First-principles data

Crystal	Symmetry	System	Method	Remark	Result	expt.
monoclinic Cu2SiS3	Cc	V substituting for Si, 12.5% V	HSE06	-	theoretical widest gap near the Fermi level 0.942 eV; theoretical gap between filled and empty levels 0.942 eV; net spin moment of the cell 1 μB; largest spin moment on one atom 1.216 μB	undoped Cu2SiS3 (Cc): band gap = 2.56 eV (powder)
Ge2 Ni7 Si1 (100)	I4/mmm, #139	3.6 Å film	PBEsol	-	work function 4.78 eV	-
Ge1 O4 Ra2 (001)	I4/mmm, #139	13.3 Å film	r2SCAN	-	electron affinity 0.59 eV	-
Ga1 Ni2 P1	-	slab model of the (010) surface, about 8 Å thick (on the ordered crystal's own axes), with As for the outermost P	PBEsol	-	mean distance to the nearest neighbour 2.258 Å; height between the outermost atoms 8.327 Å; distance from a replaced site to the nearest atom of the rest of the film 2.347 Å	-
Ti4O5	I4/m	Sb substituting for Ti, 1 in 16	r²SCAN+SOC	doubtful: it includes the strain energy of another functional's geometry	substitution energy 6.08 eV	-
Mg3Ga2GeO8	Cm	neutral Mg-on-Ga antisite (site 2 of 2), 28-atom cell	optPBE-vdW	-	net spin moment of the cell 0.999 μB; largest spin moment on one atom 0.420 μB	-
Cl4 Cs2 O2 U1	C2/m, #12	neutral vacant uranium site (VU), 36-atom cell, from the pure elements	PBEsol	-	defect formation energy 13.99 eV	-
Ge5Si3C6	Cm	Al substituting for Si (site 3 of 3), 1 in 9	r2SCAN	-	substitution energy -0.04 eV	-
La2 Sb2 Y1	P4/mbm, #127	neutral vacant antimony site (VSb), 30-atom cell	optB88-vdW	-	density of states within about 0.4 eV of the Fermi level 1.067 states/eV per atom	-
Ga1 La1 Pd4 Zn7	P1, #1	middle pair	HSE06	doubtful: it includes the strain energy of another functional's geometry	interaction energy of the pair (negative for attraction) 0.017 eV	-
Mg3BN3	P4/mmm	(110) surface, 4.4 Å film	r2SCAN	-	surface energy 0.84 J/m2	-
La5SnGe2	Fmmm	neutral O interstitial, 32-atom cell, from the pure elements	LDA	doubtful: it includes the strain energy of another functional's geometry	defect formation energy -6.30 eV	-
Br3 Cs1 K2	I4/mmm, #139	-	HSEsol	-	theoretical band gap 5.33 eV	-
Cu1 Se1 Y2	Cmcm, #63	-	PET-OMAD-S (machine-learned potential)	-	shear modulus (Hill average) 31.29 GPa; Young's modulus (Hill average) 82.02 GPa; Poisson's ratio (Hill average) 0.311; longitudinal speed of sound in a polycrystal 4.368 km/s; transverse speed of sound in a polycrystal 2.289 km/s; elastic Debye temperature 270.9 K	-
Hf3 S5 Te1	P31m, #157	neutral tellurium on the sulfur site (TeS) (site 1 of 2), 27-atom cell	HSE06+D3(BJ)	-	theoretical widest gap near the Fermi level 1.101 eV; theoretical gap between filled and empty levels 1.101 eV	-
ZrCuAl	P-62m	(10-10) surface, 11.3 Å film	HSEsol	-	theoretical band gap 0.00 eV	-
Cl1 Cs1 F2	R-3m, #166	sulfur atom occupying a chlorine lattice site (SCl), 1 in 8	MACE-MPA-0 (machine-learned potential)	-	substitution energy 0.41 eV	-
Bi1 Nb2 Pd9	P4/mmm, #123	neutral palladium on the niobium site (PdNb), 24-atom cell	r2SCAN	-	density of states within about 0.4 eV of the Fermi level 0.496 states/eV per atom	-
Al3 Co1 Ru2	P-3m1, #164	silver atom occupying a ruthenium lattice site (AgRu), 1 in 12	r2SCAN	doubtful	substitution energy 0.86 eV	-
Ag1 In4 (110)	I4/m, #87	9.8 Å film	PBEsol	doubtful: the k-mesh, or the interpolation on it, may be too coarse	density of states within about 0.2 eV of the Fermi level 0.459 states/eV per atom	-
Ba2CaSeO6	Fm-3m	(110) surface, 11.5 Å film	PBEsol	-	surface energy 1.20 J/m2	-
Te2 Zr1 (001)	C2/m, #12	14.5 Å film	PET-MAD-S 1.6 (machine-learned potential)	-	surface energy 0.79 J/m2	-
Zr2Ti2NbN5	R3m	neutral Zr vacancy (site 2 of 2), 40-atom cell	r²SCAN+SOC	doubtful: the cells may differ in a second way, such as a distortion that only some of them made, so their differences needn't come from the stated change	density of states within about 0.4 eV of the Fermi level 0.345 states/eV per atom	-
Ag2 Al1 Ga1 S4	I-4, #82	-	PBEsol	-	volume 20.8 Å³/atom	-
HfTi2AlN	Cmcm	(110) surface, 6.0 Å film	r²SCAN+SOC	-	work function 3.56 eV	-
Cu3 Si1 (111)	Pm-3m, #221	4.2 Å film	r2SCAN	-	work function 4.69 eV	-
Au1 In3 Sb1 Sn1	Pmm2, #25	-	r2SCAN	doubtful: the k-mesh, or the interpolation on it, may be too coarse	lattice constant a 4.685 Å; lattice constant b 4.769 Å; lattice constant c 7.437 Å	-
In3 Zr5 (110)	Fmmm, #69	12.7 Å film	HSE12	doubtful: it includes the strain energy of another functional's geometry	surface energy 1.51 J/m2	-
Ag1 Au1 N2 O6	P2, #3	-	mBJ	doubtful	hole mass (harmonic mean over directions) 3.797 m_e	-
Ba2 Bi1 O6 Ta1	C2/m, #12	strontium atom occupying a barium lattice site (SrBa), 1 in 8	SCAN	doubtful: it includes the strain energy of another functional's geometry	substitution energy 0.05 eV	-
Al1 Pt4 Si3 Sr2	P-4m2, #115	neutral vacant platinum site (VPt) (site 1 of 3), 30-atom cell	PBEsol	-	density of states within about 0.4 eV of the Fermi level 0.499 states/eV per atom	-
Sc2ZrAl6	P6/mmm	(10-10) surface, 6.6 Å film	HSE06	-	density of states within about 0.2 eV of the Fermi level 0.367 states/eV per atom	-